formula	symmetry	system	method	remark	result	expt.
YRu3Si2	P6/mmm, No. 191	-	PBE	-	average DOS within approximately ±0.4 eV of the Fermi level 0.811 states/eV per atom	-
Be2Mn	P6_3/mmc, No. 194	-	PBE	-	average DOS within approximately ±0.4 eV of the Fermi level 0.640 states/eV per atom	-
RuCuAl4	I422, No. 97	Cd on the Al site (CdAl), 25% Cd doping	LDA	doubtful: the cells may differ in a second way, such as a distortion that only some of them made, so their differences needn't come from the stated change	average DOS within approximately ±0.4 eV of the Fermi level 0.420 states/eV per atom	-
Bi2Se	P-3m1, No. 164	Fe on the Bi site (FeBi) (site 3 of 4), 12.5% Fe doping	rSCAN	-	average DOS within approximately ±0.4 eV of the Fermi level 0.497 states/eV per atom; spin polarization near EF -13.82 %; total spin magnetic moment of the cell 2.873 μB; largest single-site spin moment (m_max) 2.865 μB	-
InAlPSb	P3m1	Sn substituting for In, 1 in 9	r2SCAN	doubtful	average DOS within approximately ±0.4 eV of the Fermi level 0.135 states/eV per atom	-
tetragonal rutile VO2	-	Bi on the vanadium site (Bi_V), 1 of 8 replaced	PBEsol	-	average DOS within approximately ±0.4 eV of the Fermi level 0.457 states/eV per atom; spin polarization near EF 66.53 %; total spin magnetic moment of the cell 5.998 μB; largest single-site spin moment (m_max) 1.026 μB	-
Ru5Pt	P-6m2	Ag substituting for Ru (site 3 of 3), under +1.5% of biaxial strain in the (0001) plane, 1 in 20	PBE	-	average DOS within approximately ±0.4 eV of the Fermi level 1.090 states/eV per atom	-
Ga4B2P5Sb	P3m1, No. 156	neutral P-on-B antisite (PB) (site 2 of 2), cell size N_atoms = 36	r2SCAN+D3(BJ)-ATM	-	average DOS within approximately ±0.4 eV of the Fermi level 0.109 states/eV per atom	-
NbWIr2O8	Cmmm, No. 65	neutral O monovacancy (VO) (next to 2 Ir and 1 Nb), cell size N_atoms = 24	PBEsol	-	average DOS within approximately ±0.4 eV of the Fermi level 0.333 states/eV per atom	-
MoRuP	P31m, No. 157	neutral Ru-on-Mo antisite (RuMo), cell size N_atoms = 27	PBE	-	average DOS within approximately ±0.4 eV of the Fermi level 0.663 states/eV per atom	-
PdPtTe2	P2_1/m, No. 11	Ag on the Pt site (AgPt), 25% Ag doping	LAK	-	average DOS within approximately ±0.4 eV of the Fermi level 0.458 states/eV per atom	-
Mo3VS8	Imm2, No. 44	Nb on the Mo site (Nb_Mo) (site 2 of 2), 1 of 6 replaced	PBE+D3(BJ)	doubtful	average DOS within approximately ±0.4 eV of the Fermi level 0.318 states/eV per atom; spin polarization near EF -4.90 %; total spin magnetic moment of the cell 0.617 μB	-
Hf2Zr3TaN6	P3m1, No. 156	-	PBEsol	-	average DOS within approximately ±0.4 eV of the Fermi level 0.288 states/eV per atom	-
C54 TiSi2	-	-	vdW-DF-cx	-	average DOS within approximately ±0.4 eV of the Fermi level 0.352 states/eV per atom	-
TiMoS4	P-6m2, No. 187	-	rev-vdW-DF2	doubtful	average DOS within approximately ±0.4 eV of the Fermi level 0.229 states/eV per atom	-
NbW3Se8	Pmm2, No. 25	P on the Se site (PSe) (site 1 of 4), 6.25% P doping	rev-vdW-DF2	-	average DOS within approximately ±0.4 eV of the Fermi level 0.444 states/eV per atom	-
Fe3N	P6_322, No. 182	-	PBEsol	-	average DOS within approximately ±0.4 eV of the Fermi level 0.917 states/eV per atom; spin polarization near EF -36.34 %; largest single-site spin moment (m_max) 1.952 μB	ordered moment 2 μB (powder, for Fe, SQUID magnetometry)
orthorhombic PdSe2	Pbca, No. 61	neutral Se monovacancy (VSe), cell size N_atoms = 24	optB88-vdW	doubtful: the average over energy may be far from the value at the Fermi level itself, and can even change the other way	average DOS within approximately ±0.4 eV of the Fermi level 0.623 states/eV per atom	-
HfTiCSi	Pm, No. 6	In on the Si site (InSi) (6-fold site), 1 of 8 replaced	PBE	-	average DOS within approximately ±0.4 eV of the Fermi level 0.429 states/eV per atom	-
Ba2TiRuO6	Fm-3m, No. 225	-	r2SCAN	-	average DOS within approximately ±0.4 eV of the Fermi level 0.216 states/eV per atom; spin polarization near EF -96.35 %; largest single-site spin moment (m_max) 1.124 μB	-
PdAs2	Pa-3	-	r2SCAN	-	average DOS within approximately ±0.4 eV of the Fermi level 0.228 states/eV per atom	-
AgCuAl	Imm2, No. 44	neutral Ag monovacancy (VAg), cell size N_atoms = 27	LDA	-	average DOS within approximately ±0.4 eV of the Fermi level 0.248 states/eV per atom	-
NaAgSn	P63/mmc	-	PBE+D3(BJ)	-	average DOS within approximately ±0.4 eV of the Fermi level 0.371 states/eV per atom	-
Zr3C2N	P6_322, No. 182	-	LDA	-	average DOS within approximately ±0.4 eV of the Fermi level 0.311 states/eV per atom	-
La3Si3Sb	P-6m2	-	PBEsol	-	average DOS within approximately ±0.4 eV of the Fermi level 0.510 states/eV per atom	-
Hf2CO	R-3m	neutral C interstitial, 28-atom cell	PBEsol	-	average DOS within approximately ±0.4 eV of the Fermi level 0.226 states/eV per atom	-
LiPdAl2	Fm-3m	Ni substituting for Pd, 12.5% Ni	PBEsol	doubtful	average DOS within approximately ±0.4 eV of the Fermi level 0.220 states/eV per atom	-
NbS2	-	neutral S monovacancy (VS) in a sheet, cell size N_atoms = 36	PBEsol	-	average DOS within approximately ±0.4 eV of the Fermi level 0.563 states/eV per atom	-
HfAl3	C2/m, No. 12	Si on the Al site (SiAl) (site 1 of 3), 1 of 24 replaced	PBEsol	-	average DOS within approximately ±0.4 eV of the Fermi level 0.282 states/eV per atom	-
Bi2O2Te	I4/mmm	-	PW91	-	average DOS within approximately ±0.4 eV of the Fermi level 0.054 states/eV per atom	-
TaSiC2	P6_3mc, No. 186	-	MS2	-	average DOS within approximately ±0.4 eV of the Fermi level 0.347 states/eV per atom	-
Hf8C5	R-3m	-	LDA	-	average DOS within approximately ±0.4 eV of the Fermi level 0.412 states/eV per atom	-